Hf3Ni3Zn3H2 (P-62m) / DFT (r2SCAN) / volume per atom 12.7 Å3/atom
RhPdPt2 (P4/mmm) / DFT (PBE) / volume per atom 15.1 Å3/atom
Sr3Mn2Re2O12 (P21) / a learned potential, on a structure that the potential relaxed and DFT didn't / mean atomic volume of the structure optimised with a machine-learned potential and not with DFT 13.13 Å3/atom / formation energy from a machine-learning potential on its own relaxed structure without DFT relaxation -2.363 eV per atom / ΔE_MLIP vs. competing phases (MLIP-relaxed, not DFT-relaxed) 9 meV/atom
KNaZnSn (Pmmn) / hybrid DFT (HSE06) / calculated minimum direct band gap 0.34 eV
Co8Ni3Cu3 (P-6m2) / DFT (r2SCAN) / density ρ 9.19 g/cc / formation energy ΔEcp relative to the most competing phases 33 meV/atom / cohesive energy 4.52 eV per atom / total DOS at the Fermi energy 0.53 per eV per atom
RbPbIO6 (P6322) / r2SCAN+rVV10 / density ρ 5.42 g/cc / formation energy ΔEcp relative to the most competing phases 46 meV/atom / cohesive energy 3.39 eV per atom
GdRh2P2 (P4/nmm) / DFT (r2SCAN) (remark: the magnetic order is undecided) / maximum local magnetic moment 7.06 μB / volume magnetization μ0M 0.00 T / abs((N_↑ − N_↓)/(N_↑ + N_↓)) at EF 0.0 % / E(lowest non-FM order) − E(FM) -3 meV per magnetic atom
Li7Ge2O6F3 (R-3) / r2SCANh / volume per atom 8.2 Å3/atom
Ge2Sb2Te2Se3 (P-3m1) / r2SCAN+D4 / E_f -0.17 eV per atom
Na4SnO3 (Cc) / DFT (PBE) / volume per atom 18.2 Å3/atom
tin dibromide (SnBr2) (P4322) / hybrid DFT (HSE06) / calculated minimum direct band gap 1.73 eV; vs experimental value: SnBr2 (Pnma): band gap = 3.4 eV (powder, 300 K, diffuse reflectance)
Bi2Ta3Te5 (I-43m) / r2SCAN+rVV10 / density ρ 10.82 g/cc / formation energy ΔEcp relative to the most competing phases 76 meV/atom / cohesive energy 4.52 eV per atom
RbTlTe2 (I4/mcm) / DFT (PBE) / density ρ 5.74 g/cc / formation energy ΔEcp relative to the most competing phases 43 meV/atom / cohesive energy 2.43 eV per atom
PbAuI3 (R-3) / r2SCAN+rVV10 / magnetic moment 0.00 μB per atom
LuZr4Ga3 (Cmcm) / DFT (r2SCAN) / magnetic moment 0.00 μB per atom
ordered W0.5Mo0.5F3 (P2/c) / DFT (r2SCAN) / calculated band gap Eg 1.76 eV
NaTaNi2Sb2 (R3m) / DFT (PBEsol) / magnetic moment 0.00 μB per atom
Cs4FeSe2I2 (Immm) / r2SCAN+rVV10 / magnetic moment 0.00 μB per atom
TaTc3 (Pm-3m), treated as non-magnetic / DFT (r2SCAN) / modulus of rigidity (G) 52 GPa / Young's modulus of elasticity 146 GPa
C40 VSi2 (P6222) / DFT (PBE) / bulk modulus B0 175 GPa; vs experimental value: bulk modulus = 167.2 GPa (single crystal, Hill average of measured single-crystal elastic constants)
CuCr2F8 (P21/c) / r2SCAN+U / volume per atom 12.7 Å3/atom
BaMg2Si2O7 (C2/c) / DD-r2SCANH with spin-orbit coupling / excess of the smallest direct bandgap over the fundamental bandgap at the DD-r2SCANH level 0.14 eV
Ho3Cu4Ge4 (Immm) / DFT (r2SCAN) / E_f -0.70 eV per atom
Li2AuP (Cmcm) / DFT (r2SCAN) / magnetic moment 0.00 μB per atom